Compound; Space group; Case; experiment; Theory; Result
Mo3Zn2O8; P63mc; -; smallest direct gap = 1.9 eV (single crystal, photoelectrochemical photocurrent spectrum); r2SCAN+D4; calculated minimum direct energy gap 1.93 eV
half-Heusler SnNiZr; F-43m; -; volume = 19.04 Å³/atom (diffraction); r2SCAN+D4; V/N 18.9 Å3/atom
pyrite-type RuSe2; -; on the r2SCAN structure; optical gap = 1.0 eV (pyrite, polycrystal); DD-r2SCANH with spin-orbit coupling; calculated Eg 0.85 eV
PbVO5SeF; Pbca; -; -; DFT (r2SCAN); heat of formation -1.86 eV per atom